First-principles data

Q: What does r2SCAN+SOC give for Ga2AlSbAs2 [C222]?
A: The calculated band gap is 0.0 eV.

Q: What does HSE06 give for TaZr2Mn [Immm] (fixed TaNb2Mn cell)?
A: The calculated band gap is 0.0 eV.

Task: estimate the optPBE-vdW result for LaFeCo2 [R-3m].
Answer: calculated band gap 0.0 eV

Q: What does DD-r2SCANH give for SrSnF6 [Fm-3m]?
A: The calculated band gap is 12.9 eV.

Task: estimate the r2SCAN+rVV10 result for AlSnTe3 [P-31m].
Answer: calculated band gap 0.8 eV

Task: estimate the LDA result for In3BP4 [Amm2] (remark: doubtful: the gap is so narrow that the bands may be crossed or inverted).
Answer: calculated band gap 0.1 eV

Task: estimate the HSE06 result for ordered Ga0.625Al0.375P [P3m1] (fixed Ga5Al3As8 cell).
Answer: calculated band gap 2.0 eV

Q: What does PBEsol give for GaPTe2Se2 [P1]?
A: The calculated band gap is 0.4 eV.

Task: estimate the HSE06 result for Nb6C3N2 [C2/m].
Answer: calculated band gap 0.0 eV

Task: estimate the r2SCAN result for Au2Cu [I4/mmm].
Answer: calculated band gap 0.0 eV

Q: What does PBEsol+D3 give for BaMgTe2 [Cmcm]?
A: The calculated band gap is 1.3 eV.

Task: estimate the TASK result for NbN [I41md] (+1.2% (001) biaxial strain).
Answer: calculated band gap 0.7 eV
Measurements on unstrained NbN (δ, cubic, Fm-3m) find a band gap of 0 eV (a metal, no gap).

Q: What does HSE06 give for alpha-quartz SiO2?
A: The calculated band gap is 7.8 eV.
When it is measured, the optical gap is 8.5 eV (the onset of absorption, not the exciton's peak, at 80 K, by optical absorption, on a single crystal).

Task: estimate the PBEsol result for ScPt2Zn [I4/mmm].
Answer: calculated band gap 0.0 eV

Q: What does PBEsol give for Sr2CrNbO6 [C2/m] (at 6 GPa) (remark: not the ground state)?
A: The calculated band gap is 0.3 eV.
Measurements on Sr2CrNbO6 (Fm-3m) at ambient pressure find a band gap of 2.36 eV (diffuse reflectance).

Q: What does r2SCAN+rVV10 give for MnPt [Pmma]?
A: The calculated band gap is 0.0 eV.
When MnPt (P4/mmm) is measured, the band gap is 0 eV (metallic, no gap).